formula & space group & case & method & remark & result & experiment \\
\hline
chromium dichloride (CrCl2) & No. 4 & - & PBEsol+DMFT & - & largest local d moment surviving at long times in the paramagnet 3.961 μ_B; instantaneous d-shell moment (maximum over sites) 4.013 μ_B & - \\
Sr2ScRuO6 & No. 225 & - & HSE06 hybrid DFT & not the ground state & maximum local spin moment 2.140 μ_B & Sr2ScRuO6 (P21/c): ordered moment = 1.97 μB (for Ru, 3 K, neutron powder diffraction) \\
RuCo4Ni & No. 156 & - & DFT (PBEsol) & - & density 9.984 g/cm^3; average nearest-neighbor distance 2.445 Å; cell length a 2.524 Å; lattice parameter c 11.92 Å; ⟨d⟩ from the Ru site to its 12 NNs 2.522 Å & - \\
SrCa5Ir2O12 & No. 1 & - & SevenNet-l3i5 (machine-learned potential) & - & average volume per atom 15 Å³ per atom & - \\
La2Au3Al4Ge & No. 115 & -2% uniaxial strain along [100] & HSE06 hybrid DFT & - & computed band gap Eg 0.0 eV & - \\
C3H6CrN2O6 & No. 11 & -2.25% biaxial strain in the (001) plane, other dimensions held & r2SCAN+rVV10 & - & average nearest-neighbor distance 1.194 Å; shortest Cr–neighbor distance in the first coordination shell 1.561 Å; distance from Cr to its farthest first-shell neighbor 1.561 Å & - \\
MgB2GeN4 & No. 121 & - & SG4 & - & lowest Γ-point phonon frequency excluding acoustic modes (imaginary reported as negative) 312.3 1/cm; direction-averaged optical dielectric constant 5.414; long-wavelength index of refraction (isotropic average) 2.327; optical birefringence (extraordinary minus ordinary) 0.098 & - \\
Mn3FePd2 & No. 123 & - & PBEsol+DMFT & - & largest local d moment surviving at long times in the paramagnet 3.893 μ_B; instantaneous d-shell moment (maximum over sites) 3.986 μ_B & - \\
C18H10Cl2Sb2 & No. 14 & - & HSE06+D3 & - & me* 1.68 m_e & - \\
Ru2CoCu5 & No. 156 & - & r2SCAN meta-GGA & - & ΔHf 0.2 eV/atom & - \\
lead(II) carbonate (PbCO3) & No. 59 & - & LMBJ & doubtful & harmonic average of the effective mass of holes over crystal directions 3.485 m_e & - \\
Mo3InO9 & No. 183 & - & DFT (PBEsol) & - & N(E) within ~0.4 eV of EF 0.333 states/eV per atom; DOS spin polarization near EF 11.28 %; maximum local spin moment 0.167 μ_B & - \\
Mg3GeO & No. 221 & - & r2SCAN meta-GGA & - & average volume per atom 15 Å³ per atom & - \\
YSiNO2 & No. 74 & - & vdW-DF-cx & - & computed Eg (direct) 2.378 eV & - \\
ordered GaTe0.5S0.5 & No. 156 & P3m1 order with 17% unlike pairs & DFT-LDA & doubtful: it includes the strain energy of another functional's geometry & ΔHf -0.4 eV/atom & - \\
KRb2Ag3O6 & No. 12 & C2/m order with 67% unlike pairs & MACE-MPA-0 (machine-learned potential) & - & bulk modulus B 39 GPa & - \\
PtPd2Cu9 & No. 139 & I4/mmm order with 67% unlike pairs & MACE-MPA-0 (machine-learned potential) & - & vt (polycrystal) 2.340 km/s; ΘD (elastic) 332.6 K & - \\
VMnGaC & P63mc & - & DFT-LDA & - & average volume per atom 11 Å³ per atom & - \\
Zn3InAlS6 & No. 146 & - & DFT (PBEsol) & - & me* 0.22 m_e & - \\
β-cristobalite silicon(IV) oxide & No. 122 & - & HSE06 hybrid DFT & - & computed Eg (direct) 7.595 eV; isotropic shear modulus μ (Hill approximation) 32.47 GPa; E_Hill 68.82 GPa; elastic stiffness constant C11 94.46 GPa; elastic stiffness constant C12 -44.70 GPa; elastic stiffness constant C13 15.67 GPa & SiO2 (P42/mnm): optical gap = 8.75 eV (single crystal, 290 K, optical absorption threshold); SiO2 (amorphous, fused quartz): shear modulus = 31.2 GPa (298 K); SiO2 (amorphous, fused silica): Young's modulus = 73.1 GPa (298 K) \\
Cu4AlInS6 & No. 8 & - & HSE06 hybrid DFT & - & N(E) within ~0.4 eV of EF 0.407 states/eV per atom & - \\
tetragonal thallium indium telluride & - & - & r2SCAN meta-GGA & - & cell length a 8.658 Å; lattice parameter c 7.281 Å; density 6.991 g/cm^3; average nearest-neighbor distance 3.035 Å; shortest Te–neighbor distance in the first coordination shell 2.833 Å; distance from Te to its farthest first-shell neighbor 2.833 Å & a = 8.494 Å \\
FePdB2 & No. 74 & spins ferromagnetic & DFT (PBEsol) & - & N(E) within ~0.4 eV of EF 0.525 states/eV per atom; DOS spin polarization near EF -41.21 %; maximum local spin moment 0.869 μ_B & - \\
YAlN2 & No. 12 & - & PET-OMAD-S (machine-learned potential) & - & ΔHf -1.3 eV/atom & - \\
VNO5 & No. 129 & - & DD-RSH-CAM & - & onset of the high-absorption region (α ≥ 10/μm) 4.657 eV; optical reflectivity at a wavelength of 589 nm 12.57 %; n at 589 nm 2.099; optical extinction coefficient at a wavelength of 589 nm 0.000; n at 193 nm 2.454; optical extinction coefficient at a wavelength of 193 nm 0.666 & - \\
Sr2MoO5 & No. 107 & on the lattice of Ba2MoO5 & r2SCAN meta-GGA & doubtful & harmonic average of the effective mass of holes over crystal directions 3.759 m_e & - \\
Hf4Fe4Co2Rh2AlIn3 & No. 42 & - & DFT (PBEsol) & - & N(E) within ~0.4 eV of EF 0.520 states/eV per atom & - \\
C20H28Br2O4 & No. 14 & at 4 GPa & HSE06+D3 & - & distance from Br to its farthest first-shell neighbor 1.857 Å; relative change in volume ΔV/V0 -17.80 % & - \\
ordered HfSi0.5Ge1.5 & No. 5 & - & PET-OMAD-S (machine-learned potential) & - & ΔHf -0.5 eV/atom & - \\
C2P2Te3 & Pnma & - & rVV10 & - & ΔHf 0.8 eV/atom & - \\
Ca2Pt2GaSn3 & No. 8 & - & PET-OMAD-S (machine-learned potential) & - & ΔHf -0.8 eV/atom & - \\
C18H12As4 & No. 2 & - & BEEF-vdW & doubtful: the cells may differ in a second way, such as a distortion that only some of them made, so their differences needn't come from the stated change & computed band gap Eg 1.2 eV & - \\